First-principles data

BaMn₂As₂ (barium manganese arsenide) [I4/mmm] by B3LYP => spin magnetic moment of Mn 4.17 μB [measured: ordered moment 3.9 μB (ThCr2Si2 type, for Mn)]
K₂FeGe₃Se₈ [P2₁] by LAK => lattice constant a 7.595 Å, b-axis lattice constant 12.557 Å, unit cell dimension c 18.015 Å, angle between the a and c axes 97.69 °
FeB-type YPt [Pnma] by r2SCAN+rVV10 => energy required to separate the solid into free neutral atoms 6.55 eV per atom
Ba(IO₃)₂·H₂O [C2/c] by DFT (PBE) => E_f -1.04 eV per atom [measured: formation enthalpy -316 kcal/mol for Ba(IO3)2(H2O) (298 K)]
Zn₃As₂ (trizinc diarsenide) [P4₂/nmc] by DFT (PBE) => V/N 21.2 Å³ per atom [measured: volume 20.33 Å³/atom (diffraction)]
bunsenite (nickel monoxide) by PBE0 => high-frequency relative permittivity 5.05 [measured: electronic permittivity 5.4]
In(OH)₃ (indium(III) hydroxide) [R3̄] by DFT (PBEsol) => E_f -1.34 eV per atom [measured: In(OH)3 (Im-3): formation enthalpy -895 kJ/mol, or -1.33 eV/atom (298 K)]
1T-chromium ditelluride by LAK => E_f -0.26 eV per atom
C15 CaAl2 [Fd-3m] by SCAN => lattice constant a 7.969 Å [measured: a = 8.02 Å (C15 Laves)]
sillenite Bi₁₂GeO₂₀ by rev-vdW-DF2 => isotropic shear modulus 33.1 GPa, effective isotropic Young modulus Y 83.8 GPa, Poisson's ratio (polycrystalline average) 0.264, single-crystal elastic constant C11 122 GPa, single-crystal elastic constant C12 27.6 GPa, single-crystal elastic constant C13 27.6 GPa [measured: shear modulus 32 GPa, Young's modulus 82 GPa, Poisson's ratio 0.28, C11 128 GPa (single crystal, 300 K), C12 30.5 GPa (point group 23, single crystal)]
tetragonal dimolybdenum nitride by vdW-DF-cx => lattice constant a 4.228 Å, unit cell dimension c 7.947 Å [measured: a = 4.204 Å (β, tetragonal)]
corundum-type titanium sesquioxide by LAK (remark: in its own antiferromagnetic order) => net magnetic moment μ 0.00 μB per atom
CrP₄ (chromium tetraphosphide) [C2/c] by HSEsol (remark: in its own antiferromagnetic order) => net magnetic moment μ 0.00 μB per atom
rock-salt NaBr [Fm-3m] by RPBE => highest Γ phonon frequency (with NAC) 185 1/cm, ωLO(Γ) 185 1/cm [measured: zone-centre LO phonon 207 cm⁻¹ (NaCl structure, 295 K, inelastic neutron scattering)]
VAu2 [Cmcm] by optB86b-vdW => V/N 16.3 Å³ per atom [measured: volume 15.93 Å³/atom (diffraction)]
L12 ScAl3 [Pm-3m] by DFT (PBEsol) => lattice constant a 4.072 Å [measured: a = 4.104 Å (cubic)]
WOCl₄ (tungsten(VI) oxytetrachloride) [I4] by DFT (r2SCAN) => highest Γ phonon frequency (with NAC) 922 1/cm
2H-tungsten(IV) selenide by BEEF-vdW (remark: without LO-TO splitting) => top zone-centre optical mode 296 1/cm [measured: highest zone-centre phonon 310 cm⁻¹ (resonant Raman scattering)]
MnGa4 [Im-3m] by revTPSS (remark: in its own antiferromagnetic order) => net magnetic moment μ 0.00 μB per atom
fcc gold by PBEsol, Reuss's bound at 300 K, on the crystal relaxed again in that => bulk modulus K 163 GPa [measured: bulk modulus 169 GPa (polycrystal, hard-drawn)]
Ba₂SmInTe₅ [Cmc2₁] by DFT (PBE) => V/N 37.7 Å³ per atom [measured: volume 35.76 Å³/atom (153 K, diffraction)]
Ba2GdInTe5 [Cmc21] by BLYP (remark: in its own antiferromagnetic order) => net magnetic moment μ 0.00 μB per atom
NaB₁₅ [Imma] by rVV10 => V/N 7.9 Å³ per atom [measured: volume 7.92 Å³/atom (diffraction)]
pyrite-type SiAs2 [Pa-3] by DFT (PBE) => V/N 18.9 Å³ per atom [measured: volume 18.21 Å³/atom (diffraction)]
CrB-type nickel monoboride by HSE06+D3 => lattice constant a 2.830 Å, b-axis lattice constant 7.296 Å, unit cell dimension c 2.937 Å [measured: a = 2.925, b = 7.396, c = 2.966 Å (diffraction, on the paper's own axes)]
hexagonal manganese monoarsenide by DFT (PBE) => V/N 15.9 Å³ per atom [measured: MnAs (Pnma): volume 16.73 Å³/atom (diffraction)]
Cs₂AgBiBr₆ (CABB) [Fm3̄m] by revPBE+D3 (remark: the highest of several) => ωLO(Γ) 173 1/cm
B35 iron monogermanide by vdW-DF3-opt2 => spin magnetic moment of Fe 1.45 μB [measured: ordered moment 1.67 μB (hexagonal, for Fe, 4.2 K)]
antifluorite dilithium telluride by r2SCAN+D3 => E_f -1.21 eV per atom [measured: formation enthalpy -355.64 kJ/mol (298.15 K)]
weissbergite (thallium antimony disulfide) [P1̄], after r2SCAN+rVV10 structural relaxation by an optimally tuned hybrid with spin-orbit coupling => computed minimum direct band gap 1.90 eV [measured: smallest direct gap 1.69 eV (300 K, reflectivity)]
YVO4 [I41/amd] by rVV10 => E_f -3.23 eV per atom
Tb3Fe5O12 [Ia-3d] by revTPSS (remark: 4f moments left out) => spin magnetic moment of Fe 3.64 μB